At the hybrid DFT (HSE06) level, NiLiO2 in P21/c shows a formation energy per atom of -1.52 eV per atom. As measured, NiLiO2 (R-3m) has a formation enthalpy of -593.2 kJ/mol (powder, 298 K, high-temperature oxide melt drop solution calorimetry).
According to DFT (r2SCAN), MnLiTe2 in P312 has a formation energy per atom of -0.69 eV per atom.
At the r2SCAN+rVV10 level, Ti6NaH2Cl14 in P-3m1 shows a formation energy per atom of -1.73 eV per atom.
According to r2SCAN+rVV10, BrCl in P2 has a formation energy per atom of 0.01 eV per atom.